Compound, Space group, Case, Functional, Remark, Highest optical phonon frequency at Γ [1/cm], observed
BaSrCdAs2, "Cmc21, orthorhombic", -, PET-OMAD-S (machine-learned potential), without LO-TO splitting, 175, -
CuAlSn2O6, "R3, rhombohedral", at p = 4 GPa, SevenNet-0 (machine-learned potential), without LO-TO splitting, 657, -
NiAl, "Pmmn, orthorhombic", -, PBEsol, without LO-TO splitting, 362, -
TiTa3Si2, Fmm2, "+1.5% biaxial strain in the (001) plane, other dimensions held", PET-OMat-S (machine-learned potential), without LO-TO splitting, 389, -
HfSeH2, "Pmn21, orthorhombic", +1% [100] uniaxial strain, r2SCAN, without LO-TO splitting, 1401, -
CsSnH, "Ama2, orthorhombic", -, PBEsol, without LO-TO splitting, 1522, -
Sr2SiS4, P21/m, -, PBEsol, without LO-TO splitting, 538, -
Ti3Ir2Ga3, "P-62m, hexagonal", -, PBEsol, without LO-TO splitting, 313, -
CuAgGa2Se2Te2, "P1, triclinic", constrained to the CuAgAl2Se2Te2 lattice, PBEsol, without LO-TO splitting, 234, -
Cd3ZnTe4, "Amm2, orthorhombic", +3% [100] uniaxial strain, r2SCAN, without LO-TO splitting, 162, -
L12 TaRh3, -, +1.2% [001] uniaxial strain, r2SCAN, without LO-TO splitting, 227, -
Mg3N2, "P63/mmc, hexagonal", -, PBEsol, without LO-TO splitting, 669, -
CaAl2O4, P21/m, +1.6% biaxial strain in the (001) plane, PBEsol, without LO-TO splitting, 689, -
Mg2AgAlSe4, "I-42m, tetragonal", +2.4% equibiaxial strain in (001), r2SCAN, without LO-TO splitting, 352, -
YSbO4, "I41/a, tetragonal", -, HISS, without LO-TO splitting, 792, -
Sr2MgBN3, "P4/mmm, tetragonal", -, PBEsol, without LO-TO splitting, 1738, -
MgPo, "F-43m, cubic", -, HSE06, without LO-TO splitting, 218, -
Fe2Pd3Zn, "P4/mmm, tetragonal", -, r2SCAN, without LO-TO splitting, 246, -
MgInGa4S8, F-43m, -1% uniaxial strain along [111], PBEsol, without LO-TO splitting, 375, -
delta′-NbN, "P63/mmc, hexagonal", -0.5% equibiaxial strain in (11-20), PET-OMat-S (machine-learned potential), without LO-TO splitting, 652, -
OsRuP4, "P2/m, monoclinic", -, r2SCAN, without LO-TO splitting, 523, -
PdPt3, "I4/mmm, tetragonal", constrained to the PdCu3 lattice, MACE-MPA-0 (machine-learned potential), without LO-TO splitting, 289, -
CaCu2As2, "P-3m1, trigonal", -, PBEsol, without LO-TO splitting, 228, -
Hg5Se2Te3, "R3m, rhombohedral", -0.75% [1-100] uniaxial strain, Stillinger-Weber (force field), without LO-TO splitting, 207, -
rutile (TiO2), -, -, CHGNet 0.3.0 (machine-learned potential), without LO-TO splitting, 797, "highest zone-centre phonon = 826 cm⁻¹ (rutile, Raman-active B2g mode)"
Ba2O5I, "C2, monoclinic", -, SevenNet-0 (machine-learned potential), without LO-TO splitting, 649, -
Li2Ba2ZrS5, C2/m, +0.5% biaxial strain in the (001) plane, PBEsol, without LO-TO splitting, 454, -
NaCdP, P4/nmm, -, PET-OMAD-S (machine-learned potential), without LO-TO splitting, 279, -
SnGe3Si8, "P3m1, trigonal", -, r2SCAN, without LO-TO splitting, 485, -
Pd2B, "Pnnm, orthorhombic", "+2% [001] uniaxial strain, lateral dimensions fixed", HSE06, without LO-TO splitting, 557, -
infinite-layer SrCuO2, -, +1.5% [100] uniaxial strain, HSE06, without LO-TO splitting, 531, "unstrained SrCuO2 (Cmcm): highest zone-centre phonon = 580 cm⁻¹ (single crystal, polarized far-infrared reflectivity fit)"
Ti4IrPd, P4/mmm, -, PBEsol, without LO-TO splitting, 335, -